First-principles data

Crystal; Space group; System; Method; Remark; ω_max(Γ) [cm-1]; measured
Ge2HfNbO6; P4/mmm; -; MACE-MPA-0 (machine-learned potential); without LO-TO splitting; 737; -
CdHgSSe; R3m, No. 160; (0001) in-plane biaxial strain of -3%, no out-of-plane cell relaxation; PET-MAD-S 1.6 (machine-learned potential); without LO-TO splitting; 276; -
PbF2; Fm-3m; -; DFT-PBE; without LO-TO splitting; 236; highest zone-centre phonon = 257 cm⁻¹ (300 K, Raman scattering)
ScGa5N6; Cm, No. 8; -; GFN1-xTB (tight binding); without LO-TO splitting; 553; -
CaFCl; P4/nmm, No. 129; (001) biaxial strain, ε = -1.5%; DFT (LDA); without LO-TO splitting; 366; -
spinel zinc chromite; -; -; MACE-MPA-0 (machine-learned potential); "not the ground state; without LO-TO splitting"; 610; highest zone-centre phonon = 688 cm⁻¹ (cubic spinel, single crystal, 300 K, Raman scattering)
AgAuSe; Cmcm; -; optB88-vdW; "doubtful: it relaxed to a cell whose proportions differ from the given one's by over 8%; without LO-TO splitting"; 209; -
Al4As3Sb; Pmm2, No. 25; -; PET-OMat-S (machine-learned potential); without LO-TO splitting; 365; -
strontium lanthanum gallate; I4mm, No. 107; -; DFT-PBEsol; without LO-TO splitting; 648; SrLaGaO4 (alloy, I4/mmm): highest zone-centre phonon = 663.2 cm⁻¹ (300 K, infrared reflectance fit)
Cd4Hg2STe5; P3m1, No. 156; -; MACE-MPA-0 (machine-learned potential); without LO-TO splitting; 237; -
SnSiO4; Cmmm, No. 65; (010) biaxial strain, ε = -1%; DFT-PBEsol; without LO-TO splitting; 850; -
Li2CaMgP2O8; P-3, No. 147; -; DFT-PBE; without LO-TO splitting; 1072; -
CsCl-type ZrRu; -; -; DFT-PBE; without LO-TO splitting; 182; -
HgZnSSe; R3m; +1% biaxial strain in the (0001) plane; DFT (LDA); without LO-TO splitting; 277; -
CdI2-type stannic selenide; -; under an applied pressure of 4 GPa; PBE+D3(BJ); without LO-TO splitting; 246; -
Pb5Hg3S4Se4; R3m; -; PET-OMat-S (machine-learned potential); without LO-TO splitting; 241; -